DFT results

monoclinic Co₄NiPtCu₂ in P2/m, monoclinic was studied in GGA-PBE, where its magnetic moment per atom equals 0.9 μB per atom. Within GGA-PBE, rhombohedral VCo₈Ni₃Ga₄ in R3̄m, rhombohedral is found to have a magnetic moment per atom of 0.6 μB per atom. tetragonal Mn₂PtNi₅ in P4/mmm, tetragonal (-2% uniaxial strain along [100]) was studied in GGA-PBEsol, where its magnetic moment per atom equals 1.2 μB per atom. trigonal CoAgGa in P3m1, trigonal (spins ferromagnetic) was studied in GGA-PBE, where its magnetic moment per atom equals 0.4 μB per atom. cubic LuVO₃ in Pm3̄m, cubic was studied in GGA-PBEsol (remark: doubtful), where its magnetic moment per atom equals 0.1 μB per atom. Within vdW-DF-cx, rhombohedral PbTi₂HfO₆ in R32, rhombohedral is found to have a magnetic moment per atom of 0.1 μB per atom. Within rVV10, Hf3VS8 in P-3m1 (+2% biaxial strain in the (0001) plane, other dimensions held) is found to have a magnetic moment per atom of 0.1 μB per atom. monoclinic vanadium(III) oxyfluoride in P2₁/c, monoclinic (+1% uniaxial strain along [001], other dimensions held) was studied in GGA-PBEsol, where its magnetic moment per atom equals 0.7 μB per atom. Within GGA-PBEsol, orthorhombic CoPt₂Ni in Pmmm, orthorhombic is found to have a magnetic moment per atom of 0.8 μB per atom. trigonal RuSbBr₆ in P3̄1m, trigonal (on the lattice of RuIrBr6) was studied in PBE+D3(BJ), where its magnetic moment per atom equals 0.1 μB per atom. Within r²SCAN, hexagonal CrTi₆C₄Si in P6̄m2, hexagonal is found to have a magnetic moment per atom of 0.2 μB per atom. Within GGA-PBEsol, orthorhombic Nb₂TiVO₈ in Pmmm, orthorhombic is found to have a magnetic moment per atom of 0.2 μB per atom. Within GGA-PBEsol, CaFeO2 in P4/mmm is found to have a magnetic moment per atom of 0.8 μB per atom. tetragonal Mn₃CoCu₂Al₆ in P4/mmm, tetragonal (at 10 GPa) was studied in GGA-PBEsol, where its magnetic moment per atom equals 0.4 μB per atom. Within LDA, bcc elemental iron is found to have a magnetic moment per atom of 2.1 μB per atom. Experimentally, it has a saturation moment per atom of 2.22 μB (magnetization). Fe2Co3Cu3 in P4mm (+3.6% biaxial strain in the (001) plane) was studied in LDA, where its magnetic moment per atom equals 1.2 μB per atom. Within GGA-PBEsol, TiNiCuAl in P4mm (+2.4% biaxial strain in the (001) plane, other dimensions held) is found to have a magnetic moment per atom of 0.1 μB per atom. Within GGA-PBEsol, gaspéite (nickel(II) carbonate) (-1% uniaxial strain along [11-20]) is found to have a magnetic moment per atom of 0.0 μB per atom. Within GGA-PBEsol, cubic La₂TiMnS₆ in Fm3̄m, cubic is found to have a magnetic moment per atom of 0.3 μB per atom. rhombohedral LuHfCr₇ in R3̄m, rhombohedral was studied in GGA-PBE, where its magnetic moment per atom equals 0.0 μB per atom. trigonal VHfTaSe₆ in P3m1, trigonal was studied in optB88-vdW, where its magnetic moment per atom equals 0.1 μB per atom. Within GGA-PBE, orthorhombic cobalt monoaluminide in Pmm2, orthorhombic (started as Pmm2) is found to have a magnetic moment per atom of 0.4 μB per atom. Ru3IrCo3 in P3m1 (-2% uniaxial strain along [0001]) was studied in GGA-PBE, where its magnetic moment per atom equals 0.6 μB per atom. Within WC, tetragonal NdRh₂As₂ in P4/nmm, tetragonal is found to have a magnetic moment per atom of 0.7 μB per atom. Within r²SCAN, tetragonal CoNiC₂ in P4/mmm, tetragonal (on the lattice of CoNiB2) is found to have a magnetic moment per atom of 0.3 μB per atom. KCrS2 in R-3m (spins alternating (0001) planes) was studied in r²SCAN, where its magnetic moment per atom equals 0.0 μB per atom. Within r²SCAN, monoclinic K₂FeF₅ in C2/m, monoclinic is found to have a magnetic moment per atom of 0.0 μB per atom. Within GGA-PBEsol, Pb2SnRuO6 in P4/mmm (at 9 GPa) is found to have a magnetic moment per atom of 0.1 μB per atom. Ruddlesden-Popper Sr₃Fe₂O₆ (+2.4% biaxial strain in the (110) plane) was studied in GGA-PBE, where its magnetic moment per atom equals 0.8 μB per atom. Within r²SCAN, monoclinic LiCaMnF₆ in Cc, monoclinic is found to have a magnetic moment per atom of 0.4 μB per atom. orthorhombic BaNb₄V₂O₁₆ in Amm2, orthorhombic was studied in r²SCAN, where its magnetic moment per atom equals 0.0 μB per atom. cubic NiFe₂ in Fm3̄m, cubic was studied in HSE, where its magnetic moment per atom equals 2.4 μB per atom.